First-principles data

| formula | symmetry | method | result | experimental value |
|---|---|---|---|---|
| InYSe2S | Cc, No. 9 | SevenNet-0 (machine-learned potential) | shear modulus (VRH average) 11.54 GPa; polycrystalline Young's modulus (Hill) 32.17 GPa; highest Γ-point phonon frequency of the simulation cell 275.9 cm⁻¹; ΔE_mix vs. R3c YInSe3 and R3c YInS3 3.669 meV atom⁻¹; Hill-averaged Poisson ratio 0.394; polycrystalline longitudinal sound velocity 3.701 km s⁻¹ | - |
| Cd2RbCsP2 | P4mm, No. 99 | PET-MAD-S 1.6+D3(BJ) (machine-learned potential) | shear modulus (VRH average) 17.58 GPa; polycrystalline Young's modulus (Hill) 43.73 GPa; stiffness matrix element C11 64.33 GPa; stiffness matrix element C12 11.40 GPa; stiffness matrix element C13 17.15 GPa; stiffness matrix element C33 39.64 GPa | - |
| Cs3Ag3Sb2 | R-3m | PET-OMAD-S (machine-learned potential) | shear modulus (VRH average) 6.62 GPa; polycrystalline Young's modulus (Hill) 17.68 GPa; stiffness matrix element C11 24.64 GPa; stiffness matrix element C12 13.06 GPa; stiffness matrix element C13 13.31 GPa; stiffness matrix element C33 34.42 GPa | - |
| SrCaMo2O8 | I-4 | PET-OMat-S (machine-learned potential) | shear modulus (VRH average) 30.76 GPa; polycrystalline Young's modulus (Hill) 80.14 GPa; highest Γ-point phonon frequency of the simulation cell 817.2 cm⁻¹; ΔE_mix vs. I41/a CaMoO4 and I41/a SrMoO4 7.064 meV atom⁻¹; Hill-averaged Poisson ratio 0.302; polycrystalline longitudinal sound velocity 5.007 km s⁻¹ | - |
| Al5N2PAs2 | Cm | PET-OMat-S (machine-learned potential) | shear modulus (VRH average) 56.45 GPa; polycrystalline Young's modulus (Hill) 141.9 GPa; Hill-averaged Poisson ratio 0.257; estimated Vickers hardness (empirical correlation) 8.524 GPa; polycrystalline longitudinal sound velocity 7.111 km s⁻¹; transverse acoustic velocity v_T in polycrystalline form 4.068 km s⁻¹ | - |
| Au3AgLi4Se4 | C2/m, No. 12 | SevenNet-l3i5 (machine-learned potential) | shear modulus (VRH average) 5.42 GPa; polycrystalline Young's modulus (Hill) 15.33 GPa; Hill-averaged Poisson ratio 0.415; polycrystalline longitudinal sound velocity 2.408 km s⁻¹; transverse acoustic velocity v_T in polycrystalline form 0.919 km s⁻¹; Debye temperature derived from elastic moduli 110.0 K | - |
| Al4PtLaGe2 | R-3m, No. 166 | SevenNet-l3i5 (machine-learned potential) | shear modulus (VRH average) 26.55 GPa; polycrystalline Young's modulus (Hill) 72.49 GPa; stiffness matrix element C11 129.1 GPa; stiffness matrix element C12 73.49 GPa; stiffness matrix element C13 69.19 GPa; stiffness matrix element C33 126.1 GPa | - |
| MgCaSe2 | R-3m, No. 166 | AM05 | shear modulus (VRH average) 37.14 GPa; polycrystalline Young's modulus (Hill) 91.46 GPa; stiffness matrix element C11 104.3 GPa; stiffness matrix element C12 31.88 GPa; stiffness matrix element C13 34.69 GPa | - |
| titanium orthosilicate | Cmmm, No. 65 | PET-OMAD-S (machine-learned potential) | shear modulus (VRH average) 145.9 GPa; polycrystalline Young's modulus (Hill) 365.7 GPa; Hill-averaged Poisson ratio 0.253; polycrystalline longitudinal sound velocity 10.18 km s⁻¹; transverse acoustic velocity v_T in polycrystalline form 5.851 km s⁻¹; Debye temperature derived from elastic moduli 927.1 K | - |
| AlAgGeO4 | I-4, No. 82 | DFT (PBEsol) | shear modulus (VRH average) 24.52 GPa; polycrystalline Young's modulus (Hill) 66.46 GPa; stiffness matrix element C11 108.4 GPa; stiffness matrix element C12 57.33 GPa; stiffness matrix element C13 66.31 GPa | - |
| Hf2N2S | I4/mmm, No. 139 | PET-OMAD-S (machine-learned potential) | shear modulus (VRH average) 27.32 GPa; polycrystalline Young's modulus (Hill) 76.68 GPa; stiffness matrix element C11 157.1 GPa; stiffness matrix element C12 112.2 GPa; stiffness matrix element C13 107.4 GPa; stiffness matrix element C33 242.1 GPa | - |
| CuLaSeTe | R-3m, No. 166 | SevenNet-l3i5 (machine-learned potential) | shear modulus (VRH average) 5.21 GPa; polycrystalline Young's modulus (Hill) 15.11 GPa; stiffness matrix element C11 70.95 GPa; stiffness matrix element C12 44.17 GPa; stiffness matrix element C13 39.75 GPa; stiffness matrix element C33 62.80 GPa | - |
| Cs2HgClBr3 | Immm | PET-OMAD-S (machine-learned potential) | shear modulus (VRH average) 6.23 GPa; polycrystalline Young's modulus (Hill) 16.55 GPa; Hill-averaged Poisson ratio 0.328; polycrystalline longitudinal sound velocity 2.271 km s⁻¹; transverse acoustic velocity v_T in polycrystalline form 1.149 km s⁻¹; Debye temperature derived from elastic moduli 114.8 K | - |
| Bi2PtSr | Cmmm, No. 65 | PET-OMAD-S (machine-learned potential) | shear modulus (VRH average) 13.82 GPa; polycrystalline Young's modulus (Hill) 37.75 GPa; Hill-averaged Poisson ratio 0.366; polycrystalline longitudinal sound velocity 2.572 km s⁻¹; transverse acoustic velocity v_T in polycrystalline form 1.183 km s⁻¹; Debye temperature derived from elastic moduli 128.5 K | Bi2PtSr (orthorhombic LuNiSn2-type, Pnma): Debye temperature = 173 K (ceramic, calorimetric, low-temperature heat capacity) |
| RbMg2BO3Br2 | R32 | SevenNet-l3i5 (machine-learned potential) | shear modulus (VRH average) 10.32 GPa; polycrystalline Young's modulus (Hill) 26.55 GPa; stiffness matrix element C11 69.76 GPa; stiffness matrix element C12 26.11 GPa; stiffness matrix element C13 11.03 GPa; stiffness matrix element C33 13.80 GPa | - |
| Cs5RbAu4I2 | C2/m | MACE-MPA-0 (machine-learned potential) | shear modulus (VRH average) 4.67 GPa; polycrystalline Young's modulus (Hill) 11.80 GPa; highest Γ-point phonon frequency of the simulation cell 81.08 cm⁻¹; ΔE_mix vs. Immm Cs3Au2I and Immm Rb3Au2I 1.683 meV atom⁻¹; Hill-averaged Poisson ratio 0.262; polycrystalline longitudinal sound velocity 1.734 km s⁻¹ | - |